Computed values

Zn$_3$S$_2$Se (P3m1, no. 156), (0001)-plane biaxial strain: +3% by HSE06@PBE → theoretical minimum direct energy gap 2.419 eV
ordered Zr$_{0.5}$Ti$_{0.5}$O$_2$ (Cmmm, no. 65) by HSE06 → theoretical minimum direct energy gap 3.798 eV; vs lab value: Zr0.5Ti0.5O2 (alloy, Pbcn): band gap = 3.65 eV (diffuse reflectance at room temperature)
BaTi2SnO6 (P4/mmm), on the lattice of PbTi2SnO6 by PBEsol → theoretical minimum direct energy gap 1.472 eV
rutile GeO$_2$, pressure: 16 GPa by HSE06@PBE → theoretical minimum direct energy gap 4.592 eV; vs lab value: GeO2 (rutile, P42/mnm) at ambient pressure: band gap = 4.68 eV
ordered AlAs$_{0.5}$Sb$_{0.5}$ (F$\bar{4}$3m, no. 216) by PBEsol → theoretical minimum direct energy gap 0.451 eV
YScAlN3 (P3m1), +1.5% biaxial strain in the (0001) plane, other dimensions held by PBEsol → theoretical minimum direct energy gap 1.456 eV
ordered Ba$_{0.25}$Sr$_{0.75}$F$_2$ (Pm$\bar{3}$m, no. 221) by LDA → theoretical minimum direct energy gap 6.316 eV
cubic BaZrO3 (Pm-3m) by PBEsol → theoretical minimum direct energy gap 3.350 eV; vs lab value: smallest direct gap = 5.3 eV (cubic perovskite, Gamma-Gamma)
bismuth scandium oxide BiScO$_3$ (R3m, no. 160) by PBEsol → theoretical minimum direct energy gap 3.350 eV
BiSb$_3$Te$_6$, two-dimensional crystal, under an in-plane biaxial strain of +3% by RPBE+D3 → theoretical minimum direct energy gap 0.964 eV
HfTiO4 (P-421m), +0.5% uniaxial strain along [100] by PBEsol → theoretical minimum direct energy gap 2.416 eV
Ge3Si (R3m), -2% biaxial strain in the (10-10) plane by GFN1-xTB (tight binding) (remark: doubtful: the gap is so narrow that the bands may be crossed or inverted) → theoretical minimum direct energy gap 0.475 eV
SiP, sheet, -2% biaxial strain in its plane by HSE06@PBE → theoretical minimum direct energy gap 2.702 eV
CaRbBr$_2$I (Pmma, no. 51), using the CsCaBr$_2$I cell parameters by HSE06@PBE → theoretical minimum direct energy gap 4.386 eV
In5GaP6 (P3m1) by PBE → theoretical minimum direct energy gap 0.553 eV
tin zinc oxide SnZnO$_2$ (P3m1, no. 156) by PBEsol (remark: doubtful: the gap is so narrow that the bands may be crossed or inverted) → theoretical minimum direct energy gap 0.565 eV
lithium copper oxide LiCuO$_2$ (C2/m, no. 12), pressure: 10 GPa by r2SCAN → theoretical minimum direct energy gap 1.050 eV
ordered In$_{0.5}$Ga$_{0.5}$S$_{0.5}$Te$_{0.5}$ (Fmmm, no. 69) by HSE06 → theoretical minimum direct energy gap 0.571 eV
high quartz (SiO$_2$) by PBEsol → theoretical minimum direct energy gap 5.747 eV; vs lab value: SiO2 (P42/mnm): optical gap = 8.75 eV (single crystal, 290 K, optical absorption threshold)
hafnium zirconium oxide Hf$_2$ZrO$_6$ (P$\bar{3}$m1, no. 164) by HSE06@PBE → theoretical minimum direct energy gap 5.571 eV
lead tin sulfide Pb$_6$SnS$_7$ (R$\bar{3}$, no. 148), uniaxial strain ε = -3% along [11$\bar{2}$0] by HSE06 → theoretical minimum direct energy gap 0.476 eV
ordered W$_{0.75}$Mo$_{0.25}$O$_3$ (Pmm2, no. 25), uniaxial strain ε = +1.6% along [010] by PBE0@PBE → theoretical minimum direct energy gap 2.594 eV
Cu1 Ga1 O4 Si1 (Cc), +1% biaxial strain in the (001) plane, other dimensions held by HSE06 → theoretical minimum direct energy gap 2.308 eV
Sb$_2$S$_3$, two-dimensional crystal by PBE+D3(BJ) → theoretical minimum direct energy gap 1.054 eV